With HSE, we obtain for ordered Cd0.2Zn0.8S (space group R3m) a calculated lowest direct band-gap energy E_dir of 2.711 eV. When Cd0.2Zn0.8S (alloy, F-43m) is measured, the band gap is 3.25 eV (film, 190 nm, optical absorption).